DFT results

| Compound | Space group | Method | Result | measured |
|---|---|---|---|---|
| tetragonal Ca$_3$Cu$_2$O$_4$Br$_2$ | I4/mmm, No. 139 | r²SCAN, from the Fermi surface | mean plasma frequency 3.00 eV | - |
| tetragonal LaFe$_2$Ge$_2$ (lanthanum iron germanide) | I4/mmm, No. 139 | r²SCAN+rVV10 | theoretical band-gap energy 0.00 eV | band gap 0 eV (a metal, no gap) |
| orthorhombic KNa$_2$As (potassium sodium arsenide) | Pmmn, No. 59 | r²SCAN+rVV10 | ρ 2.29 g/cm3; decomposition energy (negative if stable) 26 meV atom⁻¹; cohesive energy (E$_{coh}$) 2.07 eV atom⁻¹ | - |
| trigonal YBeBr (yttrium beryllium bromide) | P$\bar{3}$m1, No. 164 | r²SCAN with the coupling to phonons | r2SCAN Sommerfeld coefficient 6.53 mJ/(mol K²) | - |